compound  symmetry  case  functional  result  experiment
MoN2V  P-3m1  +2.4% (0001) biaxial strain  PBEsol  lattice constant a 2.849 Å; lattice constant c 5.384 Å; density 7.674 g/cm³; mean distance to the nearest neighbour 2.102 Å; shortest distance from N to its first shell of neighbours 2.077 Å; longest distance from N to its first shell of neighbours 2.175 Å  -
Ca2IP  R-3m  -  PBE  lattice constant a 4.310 Å; lattice constant c 22.45 Å; density 3.284 g/cm³; mean distance to the nearest neighbour 2.997 Å; shortest distance from Ca to its first shell of neighbours 2.859 Å; longest distance from Ca to its first shell of neighbours 2.859 Å  a = 4.31 Å